Formula; Space group; Case; experiment; Functional; Remark; Work function [eV]
NbB2; -; (11-20)-oriented film, about 9 Å thick, with W for the outermost Nb; -; optB86b-vdW; -; 5.48
L12 Pt3Zn; Pm-3m; (111) surface, 11.2 Å film; -; r2SCAN+rVV10; -; 5.27
RuPdSi4; R-3m; (11-20) surface, 6.0 Å film; -; PBEsol; doubtful: the cells may differ in a second way, such as a distortion that only some of them made, so their differences needn't come from the stated change; 4.72
cubic V4GaS8 (001) surface; F-43m, cubic; 4.8 Å film; -; LDA; doubtful; 5.35
NiFe; -; (110)-oriented film, about 10 Å thick, with Ru for the outermost Fe; -; PBE; -; 4.83
ZrTiN2; P4/mmm; (110) surface, 11.1 Å film; -; PBEsol; -; 2.54
tetragonal W2B (101) surface; I4/mcm, tetragonal; 9.0 Å film; -; PBEsol; -; 4.45
CuNi3; -; (111)-oriented film, about 8 Å thick; -; r2SCAN; doubtful; 4.99
orthorhombic Ru2PtNi (110) surface; Pmmm, orthorhombic; 6.5 Å film; -; PBEsol; -; 5.27
monoclinic Ti2SiGe3 (100) surface; C2, monoclinic; 4.3 Å film; -; PBE; -; 4.43
NiAs-type CrTe (10-10) surface; -; 7.0 Å film; -; r2SCAN; -; 4.63
rocksalt ZrC (001) surface; Fm-3m, cubic; 11.8 Å film; ZrC (Fm-3m): work function = 3.5 eV; WC; -; 4.16